formula, symmetry, case, theory, remark, result, experimental value
Zr₃Fe₂Ni, I4/mmm, -, GGA-PBEsol, -, mean atomic volume 15.5 Å³ per atom, -
Sc5Sb4Se, I4/m, "+1.5% uniaxial strain along [100], other dimensions held", LDA, -, density of states N(E) averaged over approximately EF ± 0.2 eV 0.297 states/eV per atom, -
Sr2MgO2I2, C2/m, -, RS-DDH, -, theoretical electronic band gap 5.26 eV, -
C₁₀H₁₈Br₂N₄S₂Sn, P1̄, -, rVV10, -, mean atomic volume 11.2 Å³ per atom, "volume 11.75 Å³/atom (293 K, diffraction)"
Cr₂C (dichromium carbide), Pnnm, -, r2SCAN-L, -, density of states N(E) averaged over approximately EF ± 0.2 eV 0.933 states/eV per atom, -
Sc₃Cu₄Si₄, Immm, -, GGA-PBEsol, -, mean atomic volume 14.7 Å³ per atom, -
Co₅Al, P6̄2m, "+2% (0001) biaxial strain, out-of-plane dimension fixed", LDA, -, net spin moment 1.07 μB/atom, -
GaAlPAs, Pmm2, +2.25% equibiaxial strain in (100), GGA-PBEsol, doubtful, average high-frequency dielectric constant 10.79; long-wavelength refractive index n∞ averaged over polarisation directions 3.285, -
hcp argon, P6₃/mmc, under 4 GPa, PET-MAD-S 1.6+D3(BJ) (machine-learned potential), -, mean atomic volume 26.0 Å³ per atom, -
VMn₂Ge, P4/mmm, -, AM05, -, density of states N(E) averaged over approximately EF ± 0.2 eV 0.786 states/eV per atom; mean magnitude of the group velocity on the Fermi surface 2.269 10⁵ m/s; electron spin polarization in an energy window around EF -65.74 %; highest spin moment of any atom 0.578 μ_B, -
Ba2CaMgCd2P2As2, Cm, -, r²SCAN, -, ΔEf -1.00 eV atom⁻¹, -
CrAs₂ (chromium diarsenide), P6̄m2, -, GGA-PBEsol, -, lowest zone-center optical phonon frequency (negative if imaginary) 168.5 cm-1, -
Co₂NiSn, P4/mmm, -, r²SCAN, doubtful: it relaxed to a cell whose proportions differ from the given one's by over 8%, single-crystal elastic constant C33 218.4 GPa; single-crystal elastic constant C44 78.79 GPa; highest spin moment of any atom 1.696 μ_B, -
TaCo₆Cu, P4/mmm, +2% [001] uniaxial strain, GGA-PBEsol, -, net spin moment 0.91 μB/atom, -
CaYCu₄, F4̄3m, -, r²SCAN, -, density of states N(E) averaged over approximately EF ± 0.2 eV 0.534 states/eV per atom; GH 32.31 GPa; aggregate Young's modulus Y (VRH) 85.59 GPa; single-crystal elastic constant C11 117.9 GPa; single-crystal elastic constant C12 63.08 GPa; single-crystal elastic constant C44 36.07 GPa, -
Mo2TaV3C4, P-3m1, -, optB86b-vdW, -, density of states N(E) averaged over approximately EF ± 0.2 eV 0.607 states/eV per atom, -
cubic diindium trioxide, -, +1.5% equibiaxial strain in (111), HSE, -, theoretical min. direct gap 2.461 eV, "unstrained In2O3 (cubic, Ia-3): band gap 2.8 eV"
NiPd3InBi, P3m1, -, RPA@r2SCAN, -, ΔEf -0.26 eV atom⁻¹, -
BaAuSn₃, I4mm, -3% equibiaxial strain in (001), GGA-PBEsol, -, density of states N(E) averaged over approximately EF ± 0.2 eV 0.234 states/eV per atom; E_strain 13.44 meV per atom; average in-plane stress (tensile positive) -2.779 GPa, -
WSi, P2₁3, -, r²SCAN, -, νH 0.270; vL (polycrystal) 5.922 km s⁻¹; transverse sound velocity vt of the polycrystalline aggregate 3.325 km s⁻¹; Debye temperature (elastic) 453.1 K, -
MgCs2SiTeSe3, Cm, -, AK13, -, effective mass of electrons 1.02 m₀, -
ZrPd6Ga, Amm2, "+1.5% biaxial strain in the (001) plane, other dimensions held", PET-OMAD-S (machine-learned potential), -, E_strain 8.223 meV per atom; average in-plane stress (tensile positive) 5.573 GPa, -
C₁₆H₁₂Te₂, P2₁/c, -, HSE06+D3, -, calculated density 2.063 g/cc; average nearest-neighbor distance 1.213 Å; unit-cell parameter a 14.30 Å; cell parameter along the b axis 7.196 Å; unit-cell edge length c 18.99 Å; cell angle beta (conventional cell) 130.8 deg, -
Mg₆MnAs₂, P6̄2c, -, MACE-MPA-0 (machine-learned potential), not the ground state, mean atomic volume 20.1 Å³ per atom, -